| crystal | symmetry | case | theory | volume per atom [Å3/atom] | experiment |
|---|---|---|---|---|---|
| hexagonal sodium antimonide | P6₃/mmc, No. 194 | - | PBEsol+D3(BJ) | 26.9 | volume 29.48 Å³/atom (diffraction) |
| SnSi₄Ge₂C | Pm, No. 6 | - | optPBE-vdW | 20.2 | - |
| Mo₅Ta | P2/m, No. 10 | -1% uniaxial strain along [100] | EAM (force field) | 15.9 | - |
| SnPb₄S₃Se₂ | Imm2, No. 44 | -3% biaxial strain in the (100) plane | SevenNet-l3i5 (machine-learned potential) | 26.9 | - |
| WRu2Zn | Fm-3m | - | r2SCAN meta-GGA | 14.0 | - |
| A15 V3Au | Pm-3n | - | DFT-LDA | 13.5 | V3Au (Pm-3m): volume 15.57 Å³/atom (diffraction) |
| SbSO | I4/mmm, No. 139 | -2% uniaxial strain along [110] | DFT (PBEsol) | 16.9 | - |
| YCoC | P42/mmc | - | r2SCAN meta-GGA | 15.2 | - |
| AgInSb | Ima2 | - | DFT (PBEsol) | 22.7 | - |
| In₃AgLa₂ | P3m1, No. 156 | at 6 GPa | MS1 | 25.1 | - |
| ordered AlAs₀.₆Sb₀.₄ | R3m, No. 160 | - | HISS | 25.1 | - |
| Cu₂Ru | I4/mmm, No. 139 | - | PET-MAD-S 1.6 (machine-learned potential) | 12.4 | - |